Computed values

crystal	symmetry	case	method	remark	result	measured
AlGaO3	R3c, #161	-0.8% (0001) biaxial strain	MACE-MPA-0 (machine-learned potential)	-	energy relative to the unstrained cell 1.868 meV/atom; mean in-plane stress, positive in tension -4.061 GPa	-
FeCo	R-3m, #166	-	SevenNet-l3i5 (machine-learned potential)	-	energy of formation 0.02 eV per atom	-
BiTlCs2Br6	Fm-3m, #225	+1.5% (001) biaxial strain	GLLB-SC	-	calculated band gap 3.19 eV	-
CaMg2PBi	P3m1, #156	+3.6% (11-20) biaxial strain	DFT-PBEsol	-	lowest optical phonon at the zone centre (negative if imaginary) 92.11 cm⁻¹	-
AlCuTe2	-	sheet, uniaxial ΔL/L_0 = +1.5% along the in-plane direction orthogonal to a shortest lattice vector	PW91	doubtful	uniaxial stress, positive in tension 0.818 N/m	-
Be4CdSe5	I-4m2, #119	-	DFT (r2SCAN)	-	calculated smallest direct gap 2.845 eV	-
SnTiTe4	P2/m, #10	uniaxial [010] strain of -1%	PBE+D3(BJ)	-	volume 28.5 Å³ per atom	-
Cd6S3Se2Te	Cm, #8	-	Stillinger-Weber (force field)	without LO-TO splitting	top optical phonon 358 cm⁻¹	-
Mn3Cd2O8	C2/m, #12	-	CHGNet 0.3.0 (machine-learned potential)	-	volume 11.9 Å³ per atom	volume 11.22 Å³/atom (diffraction)
ordered Ge0.2Si0.8C	R3m, #160	P = 1 GPa	rev-vdW-DF2	-	density of states within about 0.2 eV of the Fermi level 0.172 states/eV per atom	-
AlCoLa2O6	P4/mmm, #123	-	rev-vdW-DF2	-	net moment 0.05 μB per atom	-
NiCoIrTi	Pmmm, #47	-	DFT (LDA)	-	net moment 0.06 μB per atom	-
Si3C5	P-43m, #215	-1.5% (001) biaxial strain	Tersoff (force field)	-	energy relative to the unstrained cell 67.62 meV/atom; mean in-plane stress, positive in tension -72.48 GPa	-
SrEuAsI	R3m, #160	+2.25% shear deformation between [1-100] and [0001]	DFT-PBEsol	-	mean distance to the nearest neighbour 3.066 Å; shortest distance from Eu to its first shell of neighbours 2.955 Å; longest distance from Eu to its first shell of neighbours 2.970 Å	-
γ-Y2Si2O7	P21/c, #14	-	SevenNet-0 (machine-learned potential)	-	energy relative to the C2/m structure 0.60 meV/atom	-
Zn2SnGeO6	R3	+1.5% biaxial strain in the (0001) plane, other dimensions held	DFT (r2SCAN)	-	calculated band gap 1.54 eV	-